Calculated properties

Formula & Space group & Case & measured & Functional & Remark & Result \\
\hline
cubic MoSe$_{2}$ & Pa$\bar{3}$, cubic & lattice parameters set to RuSe$_{2}$ values & - & PBEsol & - & D(E) averaged from about 0.4 eV below to about 0.4 eV above E$_{F}$ 0.864 states/eV per atom; spin polarisation near the Fermi level 1.16 %; largest local spin magnetic moment μ$_{spin}$ 0.779 Bohr magnetons \\
Se & P3121 & - & smallest direct gap 1.95 eV (at an unstated temperature) & HSE06+D3(BJ) & - & calculated direct band gap 1.160 eV \\
rhombohedral HfNbCN & R3m, rhombohedral & - & - & MACE-MPA-0 (machine-learned potential) & - & ΔH$_{f}$ -1.15 eV/atom \\
trigonal Cd$_{2}$SSe & P3m1, trigonal & ε$_{biax}$ = -1.5% in the (0001) plane & - & PBEsol & - & a-axis length 4.141 Å; lattice parameter c 6.959 Å; theoretical density 5.397 g cm⁻³; average nearest-neighbor distance ⟨d$_{NN}$⟩ 2.535 Å; shortest Cd–neighbor distance in the first coordination shell 2.511 Å; longest center-to-vertex distance in the Cd coordination polyhedron 2.625 Å \\
tetragonal In$_{2}$GaSb$_{3}$ & I$\bar{4}$m2, tetragonal & - & - & PBEsol & without LO-TO splitting & highest optical phonon frequency at Γ 200 cm^-1 \\
GeSi3O8 & C2 & +1.6% uniaxial strain along [010], other dimensions held & - & MACE-MPA-0 (machine-learned potential) & - & strain energy 0.622 meV/atom; uniaxial stress (tension positive) 0.800 GPa \\
tetragonal SrSnHf$_{2}$O$_{6}$ & P4/mmm, tetragonal & under 2 GPa & - & PBEsol & - & mean atomic volume 13.8 Å³ per atom \\
orthorhombic EuReC$_{2}$ & Cmcm, orthorhombic & - & - & PBE+U & - & calculated lowest unoccupied minus highest occupied band energy on the Brillouin-zone sampling grid (can exceed the band gap, 0 if smaller than 0.1 eV) 0.00 eV \\
MgZn4O5 & Cm & +0.5% biaxial strain in the (100) plane & Mg0.2Zn0.8O (wurtzite, P63mc): band gap 3.58 eV (film, 300 K, UV-Vis transmittance and reflectance) & HSE06@PBE & - & calculated band gap 2.89 eV \\
tetragonal CuScSe$_{2}$ & I$\bar{4}$2d, tetragonal & lattice parameters set to CuInSe$_{2}$ values & - & PBE & - & calculated direct band gap 1.303 eV \\
NbMo2ReS8 & P-6m2, hexagonal & - & - & vdW-DF-cx & - & magnetic moment per atom 0.03 μB per atom \\
rhombohedral AgAsS$_{2}$ & R$\bar{3}$m, rhombohedral & - & - & MACE-MPA-0 (machine-learned potential) & - & compression modulus 69 GPa \\
cubic OsNi$_{2}$Si & Fm$\bar{3}$m, cubic & - & - & PBE & without LO-TO splitting & highest optical phonon frequency at Γ 216 cm^-1 \\
wurtzite ZnS & P6$_{3}$mc, hexagonal & ε$_{biax}$ = -1.6% in the (0001) plane & unstrained ZnS (wurtzite 2H, P63mc): density 4.09 g/cm³ (X-ray density); unstrained ZnS (wurtzite, P63mc): a = 3.811, c = 6.234 Å (artificial material, X-ray diffraction) & PBEsol & - & a-axis length 3.723 Å; lattice parameter c 6.274 Å; theoretical density 4.297 g cm⁻³; average nearest-neighbor distance ⟨d$_{NN}$⟩ 2.301 Å; shortest S–neighbor distance in the first coordination shell 2.301 Å; longest center-to-vertex distance in the S coordination polyhedron 2.315 Å \\
trigonal GeHfO$_{4}$ & P312, trigonal & - & - & LAK & doubtful: it includes the strain energy of another functional's geometry & ΔH$_{f}$ -2.67 eV/atom \\
rhombohedral BaAl$_{2}$PbO$_{6}$ & R32, rhombohedral & - & - & MACE-MPA-0 (machine-learned potential) & - & ΔH$_{f}$ -2.33 eV/atom \\
rhombohedral Ag$_{2}$Bi & R$\bar{3}$m, rhombohedral & lattice parameters set to Ag$_{2}$In values & - & PBEsol & - & D(E) averaged from about 0.2 eV below to about 0.2 eV above E$_{F}$ 0.309 states/eV per atom; average Fermi velocity 11.65 10⁵ m/s; unscreened plasma energy averaged over polarisation directions 8.500 eV; free-carrier plasma energy in the ab plane 8.901 eV; Drude plasma energy ħω_p along the c axis 7.634 eV; orientationally averaged ρλ figure of merit 9.282 10⁻¹⁶ Ω m² \\
HfZr2TaN4 & P3m1 & -1.5% biaxial strain in the (0001) plane, other dimensions held & - & PBE & - & average nearest-neighbor distance ⟨d$_{NN}$⟩ 2.228 Å; shortest N–neighbor distance in the first coordination shell 2.204 Å; longest center-to-vertex distance in the N coordination polyhedron 2.307 Å \\
Mo2S3Te & P3m1 & +1.5% uniaxial strain along [0001] & - & B3LYP & - & calculated direct band gap 1.769 eV \\
cubic WC & F$\bar{4}$3m, cubic & - & WC (P-6m2): volume 10.32 Å³/atom (diffraction) & PET-OMat-S (machine-learned potential) & - & mean atomic volume 13.0 Å³ per atom \\
β-Cu$_{2}$HgI$_{4}$ & - & ε_[110] = -1.2%, uniaxial & unstrained Cu2HgI4 (I-42m): volume 32.45 Å³/atom (diffraction) & GFN1-xTB (tight binding) & - & mean atomic volume 33.2 Å³ per atom \\
A7 Sb & - & under 1.5 GPa & - & r2SCAN & doubtful: the k-mesh, or the interpolation on it, may be too coarse & D(E) averaged from about 0.2 eV below to about 0.2 eV above E$_{F}$ 0.059 states/eV per atom \\
tetragonal ScYAl$_{2}$O$_{6}$ & P4/mmm, tetragonal & under 20 GPa & - & WC & - & direction-averaged hole mass m$_{h}$ (harmonic mean) 0.666 m_e \\
Pt6InP & P4/mmm & - & - & PET-MAD-S 1.6 (machine-learned potential) & without LO-TO splitting & highest optical phonon frequency at Γ 184 cm^-1 \\